DFT results

crystal & space group & system & experimental value & method & result \\
\hline
TaAlCl$_8$ & P2 & - & - & PET-OMat-S+D3(BJ) (machine-learned potential) & ΔH$_f$ -1.68 eV/atom \\
MoW$_2$S$_6$ & - & isolated sheet & - & GLLB-SC & effective mass of electrons 0.39 m₀ \\
Al$_2$BiScO$_6$ & R32 & - & - & DFT-PBE & effective mass of electrons 0.47 m₀ \\
PbBeF$_4$ & Pnma & - & volume 12.91 Å³/atom (diffraction) & rev-vdW-DF2 & atomic volume 14.6 Å³/atom \\
Zr$_2$TiKO$_6$ & Amm2 & - & - & SevenNet-0 (machine-learned potential) & ΔH$_f$ -2.81 eV/atom \\
CrTiCSi & R3m & - & - & rSCAN & density of electronic states g(E) within roughly 0.2 eV on either side of the Fermi level 0.921 states/eV per atom; mean Fermi velocity ⟨v$_F$⟩ 2.364 10⁵ m/s \\
ordered ZnSe$_{0.5}$Te$_{0.5}$ & P3m1 & (0001)-plane biaxial strain: +3%, cell clamped out of plane & unstrained ZnSe0.5Te0.5 (alloy, F-43m): band gap 2.12 eV & rSCAN & computed minimum direct energy gap 0.947 eV \\
CuAlNBr & R3m & - & - & PBE+D3(BJ) & atomic volume 16.5 Å³/atom \\